LaAu4Ga4 (P42/nmc) / DFT-r2SCAN / g(E$_{F}$) 0.40 per eV per atom
α-TiNI (Pmmn) / r2SCAN+rVV10 / per-atom electron population of the occupied Ti(3d) states 2.2 / centroid of the occupied Ti 3d PDOS (E$_{VBM}$ = 0) -3.71 eV / per-atom electron population of the occupied N(2p) states 4.1 / centroid of the occupied N 2p PDOS (E$_{VBM}$ = 0) -3.85 eV / per-atom electron population of the occupied I(5p) states 5.2 / centroid of the occupied I 5p PDOS (E$_{VBM}$ = 0) -2.47 eV
NaPbFeO4 (Pmc21) / r2SCAN+U / electron mass parallel to the c-axis 0.34 mₑ / effective electron mass in the a direction 0.34 mₑ / m$_{e}$*[010] 0.35 mₑ
Pt$_{9}$Cu$_{3}$B$_{5}$ (P-62m) / DFT-r2SCAN / average Bader volume of Pt 16.3 Å³ / average Bader volume of Cu 10.5 Å³ / average Bader volume of B 6.2 Å³
K$_{3}$NaSn$_{3}$Se$_{8}$ (P4/nbm) / r2SCAN+rVV10 / calculated bandgap 1.8 eV [experimental value: K3NaSn3Se8 (tetragonal): band gap = 2.2 eV]
La$_{2}$ScZn$_{3}$Ga$_{4}$ (P-4m2) / DFT-r2SCAN / absorptive part of the interband relative permittivity at 3 eV 14 / absorptive part of the interband relative permittivity at 5 eV 7.9
Zr$_{3}$Sn (Pmmn) / DFT-r2SCAN / volume 22 Å^3/atom [experimental value: Zr3Sn (Pm-3n): volume = 22.31 Å³/atom (diffraction)]
Ca2PbFeCl8 (P2/m) / r2SCAN+U+rVV10 / net magnetic moment μ 0.0 μB/atom
MgPd$_{2}$ (I4/mmm) / DFT-r2SCAN / unscreened Drude ħω_p 6.70 eV / plasmonic figure of merit −ε′/ε″ at 633 nm 0.49 / solar-weighted absorptance of an optically thick sample 35 % / visible light transmittance of a 10 nm film 35 % / hyperbolic bandwidth 0.00 eV / average imaginary part of the interband relative permittivity (800–2500 nm) 12
Sr$_{2}$Ag$_{5}$Ga$_{3}$ (P-4m2) / DFT-r2SCAN / hyperbolic bandwidth 0.00 eV / average imaginary part of the interband relative permittivity (800–2500 nm) 43
La2Mn2Ge2C (C2/m) / DFT-r2SCAN / elastic stiffness constant C$_{44}$ 74.5 GPa / elastic stiffness constant C$_{55}$ 52.6 GPa / elastic stiffness constant C$_{66}$ 56.2 GPa / elastic stiffness constant C$_{15}$ 8.7 GPa / elastic stiffness constant C$_{25}$ -0.2 GPa / elastic stiffness constant C$_{35}$ -23.5 GPa
Na2HgPuO6 (Pnnm) / DFT-r2SCAN / heat of formation -1.7 eV/atom